crystal  space group  system  theory  remark  theoretical band-gap energy [eV]  expt.
Mg$_{2}$Al$_{2}$S$_{3}$Te$_{2}$  P$\bar{3}$m1, #164  ε$_{biax}$ = -2.4% in the (0001) plane  M06  -  3.38  -
TaC$_{2}$  P6/mmm, #191  -  HSE06  -  0.00  -
Co8SnGe  C2/m  -  BEEF-vdW  -  0.00  -
Cs$_{2}$KH$_{6}$N$_{3}$  Cm, #8  -  r2SCAN  -  2.46  -
VNi$_{2}$Si$_{2}$  I4/mmm, #139  -  N12  -  0.00  -
F  Fmmm, #69  P = 3 GPa  LDA  -  2.13  -
Ga2SbBi  P-4m2  on the lattice of In2SbBi  EV93  -  0.00  -
delafossite YCuO$_{2}$  R$\bar{3}$m, #166  ε$_{biax}$ = -2% in the (11$\bar{2}$0) plane  HSE06  -  3.79  unstrained YCuO2 (phase not stated): optical gap 3.5 eV
Sc3FeO  Pm-3m  -  BEEF-vdW  -  0.00  -
Y$_{2}$AgGa  P4/mmm, #123  with the lattice vectors of Y$_{2}$CuGa  PBEsol  -  0.00  -
CaWO$_{4}$  I4$_{1}$/a, #88  -  mBJ  -  5.08  -
Ba$_{3}$Sc$_{2}$Cu$_{2}$O$_{5}$S$_{2}$  I4/mmm, #139  -  HSE06  -  3.05  band gap 3.24 eV (powder, diffuse reflectance)
Ti$_{5}$AlC$_{2}$  P$\bar{6}$m2, #187  with the lattice vectors of Zr$_{5}$AlC$_{2}$  HSE12s  -  0.00  -
HfPtAgCu  I$\bar{4}$m2, #119  with the lattice vectors of HfPtPdCu  LDA  -  0.00  -
Tl2YbCl4  I4/mmm  -  r2SCAN+SOC  doubtful: the gap is so narrow that the bands may be crossed or inverted  0.02  -
ordered Cs$_{0.5}$Na$_{2.5}$Bi  P3m1, #156  -  optB88-vdW  -  0.00  -
Bi$_{2}$Ti$_{4}$O$_{11}$  C2/m, #12  ε$_{biax}$ = +2% in the (001) plane, all other strains zero  HSE06  -  3.52  unstrained Bi2Ti4O11 (monoclinic, C2/c): optical gap 3.24 eV (powder, UV-Vis diffuse reflectance)
PbO  Imm2, #44  -  HSE06  -  2.00  PbO (P4/nmm): band gap 1.94 eV (300 K, optical absorption)
Mg$_{2}$Hg$_{2}$S$_{3}$Se  R3m, #160  ε$_{biax}$ = -2% in the (11$\bar{2}$0) plane  HISS  -  1.47  -
BiSI  P21/m  on the lattice of BiSBr  r2SCAN+rVV10  -  1.61  unstrained BiSI (Pnma): optical gap 1.64 eV (optical absorption)
SrBeSbH  P3m1  -  HSE06  -  1.97  -
Zn$_{2}$GeSiN$_{4}$  I$\bar{4}$, #82  ε$_{biax}$ = -3% in the (001) plane, all other strains zero  DD-RSH-CAM  -  5.15  -
LaRh$_{2}$B$_{2}$O  I4/mmm, #139  -  LDA  -  0.00  -
Pt$_{2}$AgB  Cmmm, #65  -  HSE06  -  0.00  -
Hf$_{2}$N$_{2}$S  P$\bar{3}$m1, #164  -  GLLB-SC  -  2.05  -
zinc-blende ZnO  -  -  HSE06  -  2.35  band gap 3.27 eV (zinc blende)
YIn$_{2}$AlN$_{4}$  Pmm2, #25  -  HISS  -  2.63  -
Ga$_{4}$B$_{2}$As$_{5}$Sb  P3m1, #156  -  HSE06  -  0.37  -
Ba2LaFeO6  Fm-3m  on the lattice of Ba2ScFeO6  r2SCAN  doubtful: two programs disagree under PBEsol  1.10  -
SrSi4O9  C2  -  HSE06  -  6.57  -
BClBrI  P21/m  -  HSE06+D3  -  4.53  -
Hf$_{2}$SnPbO$_{8}$  C2, #5  -  B3PW91  -  3.75  -